First-principles data

Compound & Symmetry & Case & Functional & Remark & Static dielectric constant & experimental value \\
\hline
In3AlP3As & Amm2 & +1.2% biaxial strain in the (010) plane & DFT (PBEsol) & doubtful & 14.0 & - \\
Li3AlGa2O6 & C2/m & - & r2SCAN meta-GGA & - & 13.8 & - \\
Al3InSnO8 & Cm & - & r2SCAN meta-GGA & - & 8.9 & - \\
Li$_{2}$PbS$_{3}$ & Imm2 & at the lattice parameters of Li$_{2}$SnS$_{3}$ & DFT (PBEsol) & doubtful & 10.1 & - \\
antifluorite Li$_{2}$Te & - & -1% (001) biaxial strain & r2SCAN+D3(BJ) & - & 7.6 & - \\
MgBeSi$_{2}$P$_{4}$ & I-4 & - & DFT (PBEsol) & doubtful & 11.4 & - \\
TiPtO$_{4}$ & I4$_{1}$md & - & DFT (PBEsol) & doubtful & 37.9 & - \\
BaMgO$_{2}$ & P4/nmm & - & DFT (PBEsol) & - & 22.0 & - \\
KLaSi$_{2}$O$_{6}$ & Fm-3m & - & DFT (PBEsol) & - & 22.9 & - \\
Ba$_{2}$AlTaO$_{6}$ & Fm-3m & - & r2SCAN+D3(BJ)-ATM & - & 23.4 & - \\
Ba2ZrPbO6 & Fm-3m & - & r2SCAN meta-GGA & - & 37.1 & - \\
SrMg$_{4}$S$_{5}$ & C2/m & - & DFT (PBEsol) & - & 17.5 & - \\
Sc$_{5}$GaN$_{6}$ & Cm & - & DFT (PBEsol) & - & 12.8 & - \\
MgLa$_{2}$TiO$_{6}$ & R-3 & - & LDA+U & - & 42.8 & La(Mg0.5Ti0.5)O3 (alloy): static permittivity = 27.6 (ceramic, at 7.1 GHz) \\
AlSbO$_{4}$ & P2/c & - & r2SCAN meta-GGA & - & 10.7 & AlSbO4 (P42/mnm): static permittivity = 6.3 (ceramic, at 4 GHz) \\
monoclinic SrAl$_{2}$O$_{4}$ & - & - & r2SCAN meta-GGA & - & 8.8 & - \\
ZnHfO$_{3}$ & R-3 & - & DFT (PBEsol) & - & 20.9 & - \\
Li2CdSnS4 & I-42m & -1.5% biaxial strain in the (001) plane & DFT (PBEsol) & - & 8.2 & - \\
MgGa$_{2}$SnN$_{4}$ & I-42m & - & r2SCAN+D3(BJ)-ATM & - & 10.0 & - \\
ZrRhBi & F-43m & +2% (001) biaxial strain & r2SCAN meta-GGA & doubtful & 25.2 & - \\
RbNaPdC2 & P3m1 & - & DFT (PBEsol) & doubtful & 13.7 & - \\
ZnS & P3m1 & -2% (11-20) biaxial strain & r2SCAN meta-GGA & - & 8.3 & unstrained ZnS (F-43m): static permittivity = 8.9 (300 K, oscillator fit to infrared reflectivity) \\
AgZn2AlO4 & I-42m & - & r2SCAN meta-GGA & doubtful & 8.9 & - \\
ScTl$_{2}$InCl$_{6}$ & R3 & +1.5% axial strain in the [1-100] direction & DFT (PBEsol) & - & 14.6 & - \\
orthorhombic CdP$_{2}$ & - & - & DFT (PBEsol) & - & 11.6 & - \\
GaO & Imm2 & +0.5% axial strain in the [010] direction & r2SCAN meta-GGA & - & 7.7 & - \\
Sc$_{3}$InY$_{2}$N$_{6}$ & P3m1 & - & DFT (PBEsol) & doubtful & 59.3 & - \\
K$_{2}$TeBr$_{4}$ & I4/mmm & - & DFT (PBEsol) & - & 7.8 & - \\
Mg$_{2}$SnSiN$_{4}$ & I-42m & - & DFT (PBEsol) & - & 9.5 & - \\
Cu$_{3}$VS$_{3}$Te & R3m & - & DFT (PBEsol) & doubtful & 9.3 & - \\
CaGeO$_{3}$ perovskite & Pnma & -1.5% (100) biaxial strain & r2SCAN+D3(BJ) & - & 15.7 & CaGeO3 (perovskite, Pnma): static permittivity = 25 (approximate, decompressed high-pressure phase, infrared reflectivity) \\
Lu$_{2}$C$_{3}$N$_{6}$ & R-3c & - & DFT (PBEsol) & - & 8.8 & - \\